{"compound": "Rb₂CaHfSe₄", "space_group": "C2/m, #12", "system": "uniaxial strain ε = +2.4% along [100]", "method": "PBEsol", "average volume per atom [Å³/atom]": 28.7}
{"compound": "GeSb₂SeTe₃", "space_group": "Imm2, #44", "method": "PET-OMat-S (machine-learned potential)", "average volume per atom [Å³/atom]": 31.9}
{"compound": "MgZnF₄", "space_group": "Cmmm, #65", "system": "-1.5% isotropic strain within the (001) plane", "method": "LDA", "average volume per atom [Å³/atom]": 10.6}
{"compound": "Mg₂GeSiN₄", "space_group": "Pc, #7", "system": "uniaxial strain ε = +0.8% along [100]", "method": "PET-MAD-S 1.6+D3(BJ) (machine-learned potential)", "average volume per atom [Å³/atom]": 11.1}
{"compound": "Cr2SnO6", "space_group": "Aea2", "method": "PBE+U", "average volume per atom [Å³/atom]": 10.1}
{"compound": "MgCdZn2O4", "space_group": "R3m", "system": "-0.75% biaxial strain in the (0001) plane", "method": "SevenNet-0 (machine-learned potential)", "average volume per atom [Å³/atom]": 13.3}
{"compound": "YScGaN3", "space_group": "Cm", "system": "-1% biaxial strain in the (001) plane", "method": "PET-OMAD-S (machine-learned potential)", "average volume per atom [Å³/atom]": 11.6}
{"compound": "Cs₂MnS₂", "space_group": "Ibam, #72", "system": "uniaxial strain ε = +1% along [001]", "measured": "unstrained Cs2MnS2 (Ibam): volume = 33.54 Å³/atom (diffraction)", "method": "PET-OMat-S+D3(BJ) (machine-learned potential)", "average volume per atom [Å³/atom]": 32.5}
{"compound": "In₃Al₂As₅", "space_group": "Cm, #8", "system": "+0.75% isotropic strain within the (001) plane", "method": "SevenNet-0 (machine-learned potential)", "average volume per atom [Å³/atom]": 27.2}
{"compound": "2H-SiC", "measured": "volume = 10.34 Å³/atom (diffraction)", "method": "Tersoff (force field)", "average volume per atom [Å³/atom]": 9.8}
{"compound": "RuNiGeSi", "space_group": "P2₁/m, #11", "method": "PET-OMat-S (machine-learned potential)", "average volume per atom [Å³/atom]": 13.7}
{"compound": "rutile WO₂", "measured": "WO2 (P21/c): volume = 11.09 Å³/atom (diffraction)", "method": "PET-MAD-S 1.6 (machine-learned potential)", "average volume per atom [Å³/atom]": 11.0}
{"compound": "cubic VN", "measured": "volume = 8.79 Å³/atom (diffraction)", "method": "TPSS", "average volume per atom [Å³/atom]": 8.7}
{"compound": "InGaPSb", "space_group": "Pmm2, #25", "system": "+2% isotropic strain within the (001) plane", "method": "PBEsol", "average volume per atom [Å³/atom]": 27.4}
{"compound": "Sr₃HfRuO₇", "space_group": "I4mm, #107", "method": "PBE", "average volume per atom [Å³/atom]": 14.2}
{"compound": "MgCd₂S₃", "space_group": "P6₃mc, #186", "system": "-2% isotropic strain within the (101̄0) plane", "method": "PET-MAD-S 1.6 (machine-learned potential)", "average volume per atom [Å³/atom]": 24.0}
{"compound": "TiSi₃O₈", "space_group": "R3m, #160", "system": "at 1.5 GPa", "method": "rigid-ion Morse (force field)", "average volume per atom [Å³/atom]": 18.3}
{"compound": "Be₂Ge", "space_group": "Fm3̄m, #225", "system": "+2.25% isotropic strain within the (110) plane", "method": "r2SCAN", "average volume per atom [Å³/atom]": 13.3}
{"compound": "InGaSSe", "space_group": "R3m, #160", "system": "+1.6% isotropic strain within the (0001) plane", "method": "PBE+D3", "average volume per atom [Å³/atom]": 26.5}
{"compound": "Ge₅Si₃", "space_group": "P3m1, #156", "system": "+2.4% isotropic strain within the (0001) plane", "method": "r2SCAN", "average volume per atom [Å³/atom]": 22.6}
{"compound": "cubic SrTiO₃", "space_group": "Pm3̄m, #221", "system": "uniaxial strain ε = -0.8% along [111]", "measured": "unstrained SrTiO3 (Pm-3m): volume = 11.91 Å³/atom (diffraction)", "method": "rigid-ion Morse (force field)", "average volume per atom [Å³/atom]": 12.0}
{"compound": "Ga₂O₂Se", "space_group": "I4/mmm, #139", "method": "PBE", "average volume per atom [Å³/atom]": 13.9}
{"compound": "Hg₂SeTe", "space_group": "P3m1, #156", "method": "PBEsol", "average volume per atom [Å³/atom]": 31.8}
{"compound": "GaAlP₂", "space_group": "P4̄m2, #115", "system": "-2.4% isotropic strain within the (100) plane", "method": "PET-OMat-S (machine-learned potential)", "average volume per atom [Å³/atom]": 20.2}